Calculations on hexagonal hafnium diboride with HSE12s+SOC yield a density of states within about 0.4 eV of the Fermi level of 0.087 states/eV per atom. With DFT (PBEsol), we obtain for Cs2Rb3H5 (C2/m) an energy of formation of -0.17 eV/atom. Calculations on CdHgZn5Se7 (R3m) with r2SCAN+D4 yield an energy of formation of -0.72 eV/atom. With rVV10, we obtain for SnGe3O6 (R3) (at 0.5 GPa) a calculated smallest direct gap of 3.011 eV. Calculations on TiTaMoRh (F-43m) with HSE06 hybrid DFT (remark: doubtful) yield a density of states within about 0.2 eV of the Fermi level of 0.301 states/eV per atom. With r2SCAN meta-GGA, we obtain for InAlSe2 (C2/m) a volume of 29.3 Å³/atom. Calculations on molybdenum(VI) oxide-II (+0.75% uniaxial strain along [001]) with HSE06 hybrid DFT yield a calculated band gap of 3.28 eV. Measurements on unstrained MoO3 (Pnma) find an optical gap of 3.05 eV (direct edge, optical spectra). With r2SCAN+D3(BJ)+SOC, we obtain for chalcopyrite zinc tin arsenide a volume of 24.9 Å³/atom. Experimentally, it has a volume of 25.04 Å³/atom (diffraction).